| Formula | Symmetry | System | Method | Remark | Result | expt. |
|---|---|---|---|---|---|---|
| AlInWO6 | No. 149 | biaxial ε_∥ = +1%, (10-10) plane | r2SCAN meta-GGA | - | volume per atom 10.6 Å3/atom | - |
| LaTlSSe | No. 187 | same cell size and shape as YTlSSe | r2SCAN meta-GGA | without LO-TO splitting | highest-frequency Γ mode without LO–TO splitting 285 cm⁻¹ | - |
| TaRu3B | No. 221 | - | r2SCAN meta-GGA | - | mean density of states in a window of roughly ±0.2 eV centred on E_F 0.253 states/eV per atom; orientationally averaged unscreened plasma frequency 3.816 eV; mean ρ_0 × λ over crystal directions 18.46 10⁻¹⁶ Ω m² | - |
| TaTiSi2C4 | No. 156 | - | DFT (PBEsol) | - | bulk modulus 200 GPa | - |
| TiMnRhGe | No. 216 | same cell size and shape as TiMnRhSn | DFT (PBEsol) | doubtful; without LO-TO splitting | highest-frequency Γ mode without LO–TO splitting 206 cm⁻¹ | - |
| Ti2CoPb | F-43m | - | DFT (PBEsol) | - | density ρ 9.374 g/cm3; average nearest-neighbor distance 2.751 Å; lattice parameter a 6.353 Å; avg. NN distance at the Pb site (8 neighbors) 2.751 Å | - |
| TlK2InCl4 | P2/m | - | DFT (PBEsol) | doubtful | hole effective mass (harmonic mean over directions) 2.654 m_e | - |
| HfGaAs | P4/nmm | - | r2SCAN meta-GGA | - | density ρ 9.559 g/cm3; average nearest-neighbor distance 2.681 Å; lattice parameter a 3.729 Å; unit-cell parameter c 8.073 Å; avg. NN distance at the Hf site (9 neighbors) 2.838 Å | - |
| LiTaSe3 | No. 161 | - | r2SCAN meta-GGA | - | E_f -0.92 eV atom⁻¹ | - |
| wurtzite BeO | P63mc | - | r2SCAN+D3(BJ) | - | volume per atom 6.8 Å3/atom | volume = 6.90 Å³/atom (diffraction) |
| Hf2ZnN | No. 166 | biaxial ε_∥ = -2.4%, (0001) plane | HSE06 hybrid DFT | - | mean density of states in a window of roughly ±0.2 eV centred on E_F 0.323 states/eV per atom; average Fermi velocity 5.740 10⁵ m/s; strain energy 17.18 meV atom⁻¹; mean in-plane normal stress in the tension-positive convention -7.513 GPa | - |
| orthorhombic SiS2 | No. 72 | - | r2SCAN+D3(BJ) | without LO-TO splitting | highest-frequency Γ mode without LO–TO splitting 626 cm⁻¹ | highest zone-centre phonon = 630 cm⁻¹ (bulk chain structure of edge-sharing tetrahedra, Raman) |
| Ba2Nb2O7 | C2/m | - | DFT (PBEsol) | - | bulk modulus 53 GPa | - |
| RbScO2 | No. 194 | at p = 1.5 GPa | DFT (PBEsol) | - | computed minimum direct energy gap 3.865 eV | - |
| CaMgSe2 | No. 123 | biaxial ε_∥ = -1%, (100) plane | r2SCAN meta-GGA | - | computed minimum direct energy gap 2.090 eV | - |
| In4N3Sb | No. 160 | - | PET-MAD-S 1.6 (machine-learned potential) | without LO-TO splitting | highest-frequency Γ mode without LO–TO splitting 598 cm⁻¹ | - |